Calculated properties

[r²SCAN+rVV10] BiSeBr (space group Pnma): volume per atom = 29.8 A^3/atom
[r2SCAN] CaLaCuO4 (space group I4mm): volume per atom = 12.5 A^3/atom
[PBE] LiBa2Ir3 (space group R-3m): volume per atom = 21.1 A^3/atom
[r²SCAN+rVV10] SnSiO3 (space group R-3): volume per atom = 13.3 A^3/atom
[r2SCAN] Be3(BO3)2 (space group I-43m): volume per atom = 9.0 A^3/atom
[r²SCAN+rVV10] YAg3Cl6 (space group R-3): volume per atom = 24.1 A^3/atom
[r2SCAN] AcPtInSn2 (space group P4mm): volume per atom = 26.3 A^3/atom
[r2SCAN] ZrOSe (space group P213): volume per atom = 16.6 A^3/atom
[r2SCAN] CoAuO2 (space group P63/mmc): volume per atom = 10.9 A^3/atom
[r2SCAN] YNi4Cu (space group P6/mmm): volume per atom = 13.4 A^3/atom
[r²SCAN+rVV10] ordered AuI0.5Cl0.5 (space group Cmme): volume per atom = 28.2 A^3/atom
[PBEsol] TiV3MoAs4 (space group Cm): volume per atom = 15.7 A^3/atom
[vdW-DF-cx] YHCl (space group R-3m): volume per atom = 18.3 A^3/atom
[r2SCAN] K3La2InO6 (space group C2/m): volume per atom = 17.2 A^3/atom
[r²SCAN+rVV10] TlTcO4Cl2 (space group I-4): volume per atom = 23.1 A^3/atom
[r²SCAN+D4] MoBS3 (space group P-3m1): volume per atom = 16.8 A^3/atom
[PBE] OsPt2B2 (space group P63/mmc): volume per atom = 12.0 A^3/atom
[PBE] SrNiSn2 (space group Cmcm): volume per atom = 25.0 A^3/atom
[r2SCAN] LaIrP (space group P213): volume per atom = 20.9 A^3/atom
[r²SCAN+rVV10] lead diselenide (space group I4/mcm): volume per atom = 26.8 A^3/atom
[HSE06+D3] CuAl2Te3I (space group Cm): volume per atom = 29.3 A^3/atom
[r2SCAN] UAsSe (space group P4/nmm): volume per atom = 23.1 A^3/atom [expt.: volume 22.11 Å³/atom (diffraction)]
[r2SCAN] ordered Hf0.5Zr0.5Ge (space group Pmn21): volume per atom = 18.4 A^3/atom
[r2SCAN] Zn2ThGe4O12 (space group R-3): volume per atom = 10.9 A^3/atom
[r2SCAN] Heusler Rh2CuSn: volume per atom = 14.6 A^3/atom [expt.: volume 14.51 Å³/atom (diffraction)]
[r2SCAN] Ba2OSe (space group P4/nmm): volume per atom = 29.6 A^3/atom
[r2SCAN] alpha-MnAs (space group P63/mmc): volume per atom = 17.4 A^3/atom [expt.: MnAs (Pnma): volume 16.73 Å³/atom (diffraction)]
[r2SCAN] MgAu8 (space group C2/m): volume per atom = 17.5 A^3/atom
[r2SCAN] dipotassium molybdate (space group Pnma): volume per atom = 18.8 A^3/atom [expt.: K2MoO4 (C2/m): volume 18.21 Å³/atom (diffraction)]
[r2SCAN] IrPS (space group P213): volume per atom = 15.2 A^3/atom
[r²SCAN+rVV10] rubidium tin bromide (space group P4/mbm): volume per atom = 36.6 A^3/atom
[r²SCAN+rVV10] inverse perovskite Sc3InN: volume per atom = 17.5 A^3/atom [expt.: volume 17.60 Å³/atom (diffraction)]